DFT results

crystal  symmetry  case  theory  remark  result  lab value
Ti  -  (10-10) film, about 13 Å thick, with Ta for the outermost Ti  PW91  -  density of states within about 0.2 eV of the Fermi level 1.415 states/eV per atom  -
SiP  -  sheet  DFT-PBEsol  -  calculated band gap 1.8 eV  -
Ca$_3$ZnF$_8$  Pm$\bar{3}$m  -  PBE+D3(BJ)  -  hole mass (harmonic mean over directions) 2.987 m_e  -
CuPt-ordered In$_{0.5}$Ga$_{0.5}$Sb(11$\bar{2}$0) surface  -  6.8 Å thin film  DFT-PBE  -  mean distance to the nearest neighbour 2.733 Å; distance between the film's outermost nuclei 5.239 Å; shortest distance between two atoms 2.671 Å  -
MoAl$_2$  P4/mmm  neutral $\mathrm{O_{i}}$ defect, 36-atom host supercell  DFT-PBE  -  density of states within about 0.4 eV of the Fermi level 0.420 states/eV per atom  -
NaMnF$_4$(001) surface  P2$_1$/c  5.6 Å thin film  DFT-PBE  -  largest spin moment on one atom 3.590 μB  -
L1₁-ordered PtCu  -  -  DFT-PBE  -  volume 14 Å³/atom  -
wurtzite InN  P63mc  (10-10) surface, 6.2 Å film  optB88-vdW  doubtful: it includes the strain energy of another functional's geometry  surface energy 1.3 J/m2  -
SrAl$_4$O$_7$  C2/c  -  DFT-PBEsol  -  lattice constant a 13.09 Å; lattice constant b 9.050 Å; lattice constant c 5.549 Å  a = 13.039, b = 9.011, c = 5.536 Å (crystal structure refinement, on the paper's own axes)
GaP  R-3m  neutral O interstitial, 28-atom cell  DFT (LDA)  -  largest shift of a host atom 0.436 Å  -
In4AlP3As2  R3m  -  PET-OMat-S (machine-learned potential)  -  elastic constant C44 26.26 GPa; Poisson's ratio (Hill average) 0.277; Vickers hardness (empirical estimate) 4.504 GPa; longitudinal speed of sound in a polycrystal 4.596 km/s; transverse speed of sound in a polycrystal 2.553 km/s; elastic Debye temperature 284.1 K  -
body-centered cubic Ta(001) surface  -  5.0 Å thin film  DFT-PBE  -  mean distance to the nearest neighbour 2.756 Å; distance between the film's outermost nuclei 2.892 Å; shortest distance between two atoms 2.756 Å  -
Li2HOI  Pnma  (001) surface, 6.5 Å film  PBE+D4  -  ionization energy 6.0 eV  -
CsTlAgTiF6  F-43m  -  DFT-PBE  -  net magnetic moment 0.1 μB/atom  -
Al6NiRh3RuIr  Fmmm  -  DFT-r2SCAN  -  formation energy -1.0 eV/atom  -
ordered Ge$_{0.5}$Si$_{0.5}$O$_2$(110) surface  C222$_1$  15.0 Å thin film  MACE-MPA-0 (machine-learned potential)  -  surface energy 0.9 J/m2  -
CoAl3  R-3m  (11-20) surface, 4.2 Å film  DFT-PBEsol  -  density of states within about 0.2 eV of the Fermi level 0.824 states/eV per atom; spin polarisation near the Fermi level -41.82 %; largest spin moment on one atom 1.446 μB  -
ordered InP$_{0.5}$As$_{0.5}$  C222  $\mathrm{Si_{As}}$ defect, in-plane biaxial strain of +1%, (110) orientation (pseudocubic {100}), 1-in-8 substitution  DFT-r2SCAN  doubtful: it includes the strain energy of another functional's geometry  substitution energy 1.8 eV  -
ordered Ga$_{0.5}$Al$_{0.5}$As$_{0.25}$P$_{0.75}$  Fmm2  -  DFT-PBE  -  mean distance from P to its 4 nearest neighbours 2.392 Å  -
Sn2Si3C4Ge  Cm  B substituting for C (site 4 of 4), 1 in 12  DFT-r2SCAN  -  density of states within about 0.4 eV of the Fermi level 0.066 states/eV per atom  -
PbSn$_4$(100) surface  I$\bar{4}$m2  7.0 Å thin film  DFT-PBEsol  -  mean distance to the nearest neighbour 2.948 Å; distance between the film's outermost nuclei 6.316 Å; shortest distance between two atoms 2.855 Å  -
CsCl-type IrAl  -  -  DFT-PBEsol  doubtful  density of states within about 0.4 eV of the Fermi level 0.251 states/eV per atom  -
La$_4$Zr$_2$SiO$_{12}$  R$\bar{3}$  -  DFT-r2SCAN  -  density 6.596 g/cm³; mean distance to the nearest neighbour 2.037 Å; lattice constant a 5.655 Å; lattice constant c 26.12 Å; mean distance from Zr to its 6 nearest neighbours 2.109 Å; mean distance from Si to its 6 nearest neighbours 1.832 Å  -
orthorhombic SnS(010) surface  Pnma  4.0 Å thin film  DFT-PBE  -  mean distance to the nearest neighbour 2.560 Å; distance between the film's outermost nuclei 1.823 Å; shortest distance between two atoms 2.560 Å  -
ordered CdS$_{0.25}$Se$_{0.75}$(010) surface  Cm  8.7 Å thin film  DFT-PBE  -  mean distance to the nearest neighbour 2.581 Å; distance between the film's outermost nuclei 7.010 Å; shortest distance between two atoms 2.486 Å  -
rutile WO$_2$(110) surface  -  3.5 Å thin film  DFT-r2SCAN  -  surface energy 1.7 J/m2  -
ordered Sn$_{0.1}$Si$_{0.4}$Ge$_{0.5}$  Cm  neutral $\mathrm{V_{Ge}}$ defect (site 4 of 5), 30-atom simulation cell, with respect to the elemental phases  DFT-PBE  doubtful: it includes the strain energy of another functional's geometry  formation energy 2.2 eV  -
Ca$_2$In$_2$O$_5$  Ima2  $\mathrm{Sn_{In}}$ defect (4-fold site), 1 of 8 replaced  PET-OMat-S (machine-learned potential)  -  substitution energy 0.4 eV  -
Al$_6$PAs$_2$Sb$_3$  Pm  neutral $\mathrm{V_{Al}}$ defect (site 5 of 6), 48-atom simulation cell, with respect to the elemental phases  DFT-PBE  doubtful: it includes the strain energy of another functional's geometry  formation energy 1.5 eV  -
Sc4InN5  I4/mmm  -  DFT-r2SCAN  -  hole mass (harmonic mean over directions) 0.389 m_e  -
alpha-quartz SiO$_2$(10$\bar{1}$0) surface  P3$_2$21  7.1 Å thin film  PET-OMAD-S+D3(BJ) (machine-learned potential)  doubtful: the cell's symmetry or starting geometry may have kept it from a lower structure  surface energy 2.7 J/m2  surface energy = 1.03 J/m² (quartz, single crystal, (10-10) face, fracture surface energy)
Na2H6SeSO10  P1  -  DFT-r2SCAN  -  bulk modulus 28 GPa  -